DFT (LDA) predicts that MgCd3Te4 (space group Cm) (Cm order with 46% unlike pairs) has a calculated E$_{gap}$ of 0.9 eV.
HSE03 gives tetragonal Zn$_{4}$GeSiO$_{8}$ (space group No. 82) (under uniaxial strain of +1% in the [110] direction) a calculated E$_{gap}$ of 3.8 eV.
hybrid DFT (HSE06) gives cubic YAl$_{3}$N$_{4}$ (space group No. 221) a calculated E$_{gap}$ of 2.7 eV.
DFT (PBEsol) gives rhombohedral La$_{2}$Ag$_{4}$PbGa (space group No. 166) a calculated E$_{gap}$ of 0.0 eV.
DFT (PBE) gives a 2D form of CoVS$_{2}$Br$_{2}$ a calculated E$_{gap}$ of 0.0 eV.
DFT (PBE) predicts that rhombohedral Si$_{5}$C$_{4}$Ge (space group No. 160) (P = 7.5 GPa) has a calculated E$_{gap}$ of 0.0 eV.
MS2 gives tetragonal barium calcium tungstate (space group No. 87) a calculated E$_{gap}$ of 3.1 eV. Measurements on it find a band gap of 3.6 eV (powder, diffuse reflectance).
DFT (PBEsol) predicts that Mg2SnGeO6 (space group R3) (+2% uniaxial strain along [11-20], other dimensions held) has a calculated E$_{gap}$ of 2.7 eV.
PBEsol+SOC gives wurtzite boron arsenide a calculated E$_{gap}$ of 1.0 eV. Experiment gives BAs (cubic (zinc blende), F-43m) a band gap of 1.82 eV (single crystal, 300 K, UV-visible absorption).
HSEsol predicts that monoclinic OsRu$_{3}$Sb$_{8}$ (space group No. 12) has a calculated E$_{gap}$ of 0.6 eV.
PBE+D3(BJ) gives trigonal GaAlPSb (space group No. 156) a calculated E$_{gap}$ of 0.3 eV.
DFT (LDA) gives perovskite strontium stannate (space group No. 62) a calculated E$_{gap}$ of 1.6 eV. In the lab, it shows an optical gap of 4.06 eV (perovskite).
DFT (PBE) predicts that rhombohedral IGZO (space group No. 160) ((0001)-plane biaxial strain: -0.8%) has a calculated E$_{gap}$ of 1.1 eV. In experiments on unstrained InGaZnO4 (phase not stated), the band gap is 3.4 eV.
PBE+D3(BJ) predicts that hexagonal AlB$_{7}$P$_{8}$ (space group No. 187) has a calculated E$_{gap}$ of 0.0 eV.
DFT (PBEsol) gives a 2D form of LaZrBr$_{2}$ a calculated E$_{gap}$ of 0.0 eV.
DFT (r2SCAN) predicts that rhombohedral BAlSb$_{2}$ (space group No. 160) ((0001)-plane biaxial strain: +0.5%) has a calculated E$_{gap}$ of 0.0 eV.